Simulation summary

With r2SCAN+rVV10, we obtain for Rb₃BAs₂ in C2/c a cell volume per atom of 34 Å³ per atom. In the lab, it shows a volume of 34.62 Å³/atom (diffraction).
With r2SCAN, we obtain for the (110) surface plane of Mn₂WSi in Fm-3m (without spin polarization) a surface energy σ of 3.1 J/m^2.
With r2SCAN, we obtain for Ba2TiO4 in Pnma a heat of formation of -3.3 eV/atom. In the lab, Ba2TiO4 (P21/c) shows a formation enthalpy of -2243 kJ/mol, or -3.321 eV per atom.
Calculations on Rh₂AuZn₂ in Pmma with r2SCAN yield a heat of formation of -0.3 eV/atom.
With r2SCAN, we obtain for ScZr₂N₃ in Pnma a cell volume per atom of 12 Å³ per atom.
With r2SCAN, we obtain for Al₃Cr₄TiO₁₂ in R3 (remark: the magnetic order is undecided) a maximum local moment m_max of 2.40 μB.
With rev-vdW-DF2, we obtain for ZnIn3Te5 in P3m1 a cell volume per atom of 34 Å³ per atom.
Calculations on the (101) surface plane of La₂Au₅Ge₃ in Ibam with the study of adsorption in HSE06+D4 (starting from r2SCAN's structures) yield a HSE06-D4 Ead of O of -0.29 eV.
With the study of a defect (r2SCAN+rVV10, against HSE06's band edges), we obtain for the H interstitial (Hᵢ) in Hg₂TlI in Cmcm a defect formation enthalpy at mid-gap EF under the growth conditions most favourable to the defect of 1.91 eV.
With r2SCAN+rVV10, we obtain for rock-salt CaO in Fm-3m a calculated electronic band gap of 4.2 eV. Experimentally, it has an optical gap of 6.9 eV (at an unstated temperature).
With r2SCANh, we obtain for Ba₂₃SnN₈F₂₄ in Cm a cell volume per atom of 23 Å³ per atom.
Calculations on the (110) surface plane of TaNb₂O₆ in P4₂/mnm with PBEsol yield a surface energy σ of 1.1 J/m^2.
Calculations on Cs₂Ru₈Ir₄Al₇Ge₃Si₂ in I4/mmm with r2SCAN yield a cell volume per atom of 18 Å³ per atom.
With r2SCAN, we obtain for the (201) surface plane of Al₅Mo₇N₁₄ in Cmcm a surface energy σ of 2.4 J/m^2.
Calculations on Cs5KBa3Ta4O16 in Amm2 (no spin) with r2SCAN+rVV10 yield a heat of formation of -2.8 eV/atom.
With r2SCAN, we obtain for the (101) surface plane of SrCuGe in Pnma a surface energy σ of 0.6 J/m^2.
Calculations on CsScO₂ in P4/nmm with r2SCAN+rVV10 yield a cell volume per atom of 19 Å³ per atom.
Calculations on the (001) surface plane of Ca₂Pd₇Al in P4/mmm with r2SCAN yield a surface energy σ of 1.2 J/m^2.
Calculations on Y₃Cu₃Sb₄ in I-43d with r2SCAN yield a heat of formation of -0.8 eV/atom.
With r2SCAN+rVV10, we obtain for PdSnF8 in P-1 a modulus of rigidity of 20 GPa and an elastic modulus (E) of 49 GPa.
With r2SCAN, we obtain for K₂LaSb₃O₁₀ in P23 a cell volume per atom of 14 Å³ per atom.
With RPBE, we obtain for the (10-12) surface plane of ScWC₂ in P6₃/mmc a DFT-RPBE adsorption energy E_ads of H of -0.69 eV.
Calculations on W8ReAl2Si6 in I4mm with r2SCAN yield a D_calc of 12.86 g/cm3, a decomposition energy (negative if stable) of 12 meV atom⁻¹, a cohesive energy per atom of 6.50 eV/atom and a density of states at the Fermi energy of 0.27 per eV per atom.
With r2SCAN, we obtain for Mn₁₀Zn₂C₅ in C2/m a maximum local moment m_max of 2.73 μB, a saturation magnetization of 1.63 T, a magnitude of the spin polarization at the Fermi level of 39 % and a magnetic energy difference ΔE = E_other − EFM (lowest-energy other order) of 23 meV per magnetic atom.